First-principles data

Compound	Symmetry	Case	Functional	Remark	ω<sub>max</sub>(Γ) [cm^-1]	experiment
CeB<sub>6</sub>	Pm-3m	-	PET-OMat-S (machine-learned potential)	without LO-TO splitting	1293	highest zone-centre phonon 1271 cm⁻¹ (single crystal, 300 K, Raman scattering)
wurtzite CdO	-	-	SevenNet-l3i5 (machine-learned potential)	without LO-TO splitting	421	CdO (rocksalt, Fm-3m): highest zone-centre phonon 262 cm⁻¹ (infrared measurements)
TaWN<sub>2</sub>	Pmm2	-	MACE-MPA-0 (machine-learned potential)	without LO-TO splitting	525	-
L12 TiPt3	Pm-3m	+2.4% biaxial strain in the (001) plane	MEAM (force field)	without LO-TO splitting	301	-
cubic perovskite PbSnO<sub>3</sub>	-	-	PBE	without LO-TO splitting	636	-
HfTe2	-	sheet	PBEsol	without LO-TO splitting	184	-
Al2GaInSb4	R3m	-	SevenNet-l3i5 (machine-learned potential)	without LO-TO splitting	267	-
Sr2NbTiO6	I4/m	-	PBEsol	without LO-TO splitting	782	-